First-principles data

Calculations on monoclinic NiPS3 (C2/m) (+1% biaxial strain in the (001) plane) with rev-vdW-DF2 yield a hole mass (harmonic mean over directions) of 0.786 m_e, a largest spin moment on one atom of 1.048 μB, an energy relative to the unstrained cell of 1.828 meV/atom and a mean in-plane stress, positive in tension of 1.739 GPa. Experiment gives unstrained NiPS3 (monoclinic layered honeycomb, C2/m) an ordered moment of 1.05 μB (for Ni, quoted from earlier experiment).
With PBEsol+D3, we obtain for rhombohedral SrMgSe2 (R-3m) a hole mass (harmonic mean over directions) of 0.342 m_e, a shear modulus (Hill average) of 33.20 GPa, a Young's modulus (Hill average) of 83.20 GPa, an elastic constant C11 of 95.73 GPa and an elastic constant C12 of 34.60 GPa.
With DFT-r2SCAN, we obtain for monoclinic ordered Cd0.75Zn0.25S (Pm) (on the lattice of Cd3ZnSe4) a hole mass (harmonic mean over directions) of 0.425 m_e.
Calculations on orthorhombic Tl2InI3 (Cmmm) with DFT (LDA) yield a hole mass (harmonic mean over directions) of 0.264 m_e.
Calculations on CdGa2S4 (Fd-3m) (+1.2% uniaxial strain along [001]) with mBJ (remark: doubtful) yield a hole mass (harmonic mean over directions) of 0.830 m_e. Experimentally, unstrained CdGa2S4 (I-4) has a hole mass of 0.59 m_e (single crystal, 10 K, analysis of measured exciton spectra).
Calculations on orthorhombic Na3LiZn2S4 (Imm2) (+2.4% uniaxial strain along [100]) with DFT-PBE (remark: doubtful) yield a hole mass (harmonic mean over directions) of 0.692 m_e.
With SCAN, we obtain for trigonal ordered Cd0.5Zn0.5Se (P3m1) a hole mass (harmonic mean over directions) of 0.282 m_e.
Calculations on monoclinic Sc2AlGaO6 (Cm) with rSCAN (remark: doubtful) yield a hole mass (harmonic mean over directions) of 2.157 m_e.
Calculations on orthorhombic NaLiB2Cl8 (Amm2) with DFT-PBE (remark: doubtful) yield a hole mass (harmonic mean over directions) of 2.696 m_e.
With GLLB-SC, we obtain for orthorhombic ordered Sn0.5Si0.5O2 (Pmma) (at 6 GPa) (remark: doubtful) a hole mass (harmonic mean over directions) of 1.606 m_e.
Calculations on rock-salt SrS (Fm-3m) (at 1.5 GPa) with DFT-r2SCAN yield a hole mass (harmonic mean over directions) of 0.550 m_e and a melting point of 2922 K. Experimentally, SrS (cubic, Fm-3m) at ambient pressure has a melting point of 2226 °C, or 2499 K.
Calculations on monoclinic ordered Sc0.75Al0.25N (C2/m) (+6.75% shear strain between [100] and [010]) with DFT-r2SCAN yield a hole mass (harmonic mean over directions) of 0.434 m_e, an energy relative to the unstrained cell of 21.18 meV/atom and a shear stress of 9.511 GPa.
With DFT-r2SCAN, we obtain for monoclinic B4N3P (Cm) (+0.75% biaxial strain in the (001) plane) a hole mass (harmonic mean over directions) of 0.352 m_e, an energy relative to the unstrained cell of 1.551 meV/atom and a mean in-plane stress, positive in tension of 4.916 GPa.
With RPBE, we obtain for HfZr2GeS8 (Pmm2) a hole mass (harmonic mean over directions) of 0.506 m_e.
Calculations on GeSb2S4 (R3m) with DFT (LDA) (remark: doubtful: the gap is so narrow that the bands may be inverted) yield a hole mass (harmonic mean over directions) of 0.165 m_e.
Calculations on RbCdF3 (Pm-3m) with LAK (remark: doubtful) yield a hole mass (harmonic mean over directions) of 0.984 m_e.